Q: What does PBE give for 2H-Au (+0.5% biaxial strain in the (11-20) plane) (remark: without LO-TO splitting)?
A: The highest phonon wavenumber at q = 0 (without LO–TO splitting) is 130 cm^-1.

Q: What does LDA give for TiTaSi2 (Pmmm, No. 47) (remark: without LO-TO splitting)?
A: The highest phonon wavenumber at q = 0 (without LO–TO splitting) is 404 cm^-1.

Q: What does Stillinger-Weber (force field) give for CdZnSeTe (Pmm2, No. 25) (-0.8% biaxial strain in the (100) plane) (remark: without LO-TO splitting)?
A: The highest phonon wavenumber at q = 0 (without LO–TO splitting) is 302 cm^-1.

Task: estimate the PBEsol result for BaK2S2 (P-3m1, No. 164) (remark: without LO-TO splitting).
Answer: highest phonon wavenumber at q = 0 (without LO–TO splitting) 199 cm^-1

Task: estimate the MACE-MPA-0 (machine-learned potential) result for Ga6NP3Sb2 (P3m1, No. 156) (remark: without LO-TO splitting).
Answer: highest phonon wavenumber at q = 0 (without LO–TO splitting) 525 cm^-1

Task: estimate the SevenNet-0 (machine-learned potential) result for hcp Pt (P6_3/mmc, No. 194) (remark: without LO-TO splitting).
Answer: highest phonon wavenumber at q = 0 (without LO–TO splitting) 121 cm^-1

Q: What does PBEsol give for Mg2SnGeO6 (R3, No. 146) (at 8 GPa) (remark: without LO-TO splitting)?
A: The highest phonon wavenumber at q = 0 (without LO–TO splitting) is 689 cm^-1.

Task: estimate the PET-MAD-S 1.6 (machine-learned potential) result for GeSc2Se2Te2 (I-4m2, No. 119) (remark: without LO-TO splitting).
Answer: highest phonon wavenumber at q = 0 (without LO–TO splitting) 252 cm^-1

Task: estimate the PBE result for Al3P2As (Pmm2) (remark: without LO-TO splitting).
Answer: highest phonon wavenumber at q = 0 (without LO–TO splitting) 439 cm^-1

Task: estimate the PBEsol result for TiO2 (Pnma, No. 62) (+0.75% shear strain between [100] and [001]) (remark: without LO-TO splitting).
Answer: highest phonon wavenumber at q = 0 (without LO–TO splitting) 1002 cm^-1
In the lab, unstrained TiO2 (rutile, P42/mnm) shows a highest zone-centre phonon of 826 cm⁻¹ (B2g, highest Raman-active mode).

Task: estimate the PET-OMat-S (machine-learned potential) result for CoCuAl2 (P4/mmm) (remark: without LO-TO splitting).
Answer: highest phonon wavenumber at q = 0 (without LO–TO splitting) 356 cm^-1

Q: What does SevenNet-0 (machine-learned potential) give for Sr2GeTe3 (P-3m1, No. 164) (remark: without LO-TO splitting)?
A: The highest phonon wavenumber at q = 0 (without LO–TO splitting) is 158 cm^-1.

Q: What does SevenNet-0 (machine-learned potential) give for LaLuSi2O7 (C2, No. 5) (remark: without LO-TO splitting)?
A: The highest phonon wavenumber at q = 0 (without LO–TO splitting) is 958 cm^-1.

Task: estimate the rVV10 result for Pb2SSe (P4/nmm) (+1.5% shear strain between [100] and [001]) (remark: without LO-TO splitting).
Answer: highest phonon wavenumber at q = 0 (without LO–TO splitting) 177 cm^-1

Q: What does SevenNet-l3i5 (machine-learned potential) give for Al2CTe (R3m, No. 160) (remark: without LO-TO splitting)?
A: The highest phonon wavenumber at q = 0 (without LO–TO splitting) is 623 cm^-1.

Q: What does PET-OMat-S (machine-learned potential) give for PbGeSi2O8 (P3m1) (remark: without LO-TO splitting)?
A: The highest phonon wavenumber at q = 0 (without LO–TO splitting) is 1166 cm^-1.

Task: estimate the PBEsol result for TiCr2NbO8 (Cmmm) (remark: without LO-TO splitting).
Answer: highest phonon wavenumber at q = 0 (without LO–TO splitting) 781 cm^-1

Q: What does r²SCAN give for B2 NbRu (remark: without LO-TO splitting)?
A: The highest phonon wavenumber at q = 0 (without LO–TO splitting) is 124 cm^-1.

Q: What does PET-MAD-S 1.6 (machine-learned potential) give for SiGeSeS3 (P1, No. 1) (remark: without LO-TO splitting)?
A: The highest phonon wavenumber at q = 0 (without LO–TO splitting) is 508 cm^-1.

Q: What does GFN1-xTB (tight binding) give for Ge2Si (Fm-3m) (remark: without LO-TO splitting)?
A: The highest phonon wavenumber at q = 0 (without LO–TO splitting) is 180 cm^-1.

Q: What does LDA give for PbCdSeTe (R3m, No. 160) (remark: without LO-TO splitting)?
A: The highest phonon wavenumber at q = 0 (without LO–TO splitting) is 134 cm^-1.

Task: estimate the PBE+D3(BJ) result for CdCl2 (P-3m1, No. 164) (remark: without LO-TO splitting).
Answer: highest phonon wavenumber at q = 0 (without LO–TO splitting) 225 cm^-1

Q: What does PET-OMat-S+D3(BJ) (machine-learned potential) give for ordered AlSb0.75P0.25 (P-43m, No. 215) (-2% biaxial strain in the (001) plane) (remark: without LO-TO splitting)?
A: The highest phonon wavenumber at q = 0 (without LO–TO splitting) is 385 cm^-1.

Task: estimate the PBEsol result for CoPtAl2 (P4/mmm, No. 123) (remark: without LO-TO splitting).
Answer: highest phonon wavenumber at q = 0 (without LO–TO splitting) 416 cm^-1

Task: estimate the MACE-MPA-0 (machine-learned potential) result for 2H-CuInO2 (P63/mmc) (-2.4% biaxial strain in the (0001) plane) (remark: without LO-TO splitting).
Answer: highest phonon wavenumber at q = 0 (without LO–TO splitting) 645 cm^-1
In experiments on unstrained CuInO2 (3-layer polytype, R-3m), the highest zone-centre phonon is 678 cm⁻¹ (powder, Raman).

Q: What does PET-OMat-S (machine-learned potential) give for RuCoNi2Si8 (P2/m, No. 10) (remark: without LO-TO splitting)?
A: The highest phonon wavenumber at q = 0 (without LO–TO splitting) is 379 cm^-1.

Q: What does vdW-DF-cx give for As2Se3 (C2/m, No. 12) (remark: without LO-TO splitting)?
A: The highest phonon wavenumber at q = 0 (without LO–TO splitting) is 241 cm^-1.

Q: What does MACE-MPA-0+D3(BJ) (machine-learned potential) give for HfSSe (P2/m, No. 10) (+3% biaxial strain in the (100) plane, other dimensions held) (remark: without LO-TO splitting)?
A: The highest phonon wavenumber at q = 0 (without LO–TO splitting) is 293 cm^-1.

Q: What does MACE-MPA-0 (machine-learned potential) give for In3P2As (I-4m2, No. 119) (remark: without LO-TO splitting)?
A: The highest phonon wavenumber at q = 0 (without LO–TO splitting) is 313 cm^-1.

Task: estimate the MACE-MPA-0 (machine-learned potential) result for a two-dimensional crystal of CrOI (remark: not the ground state; without LO-TO splitting).
Answer: highest phonon wavenumber at q = 0 (without LO–TO splitting) 453 cm^-1

Q: What does PBE give for GaPb2BiO6 (Fm-3m, No. 225) (remark: without LO-TO splitting)?
A: The highest phonon wavenumber at q = 0 (without LO–TO splitting) is 653 cm^-1.

Q: What does PBE give for Ga2AlN3 (Imm2, No. 44) (remark: without LO-TO splitting)?
A: The highest phonon wavenumber at q = 0 (without LO–TO splitting) is 683 cm^-1.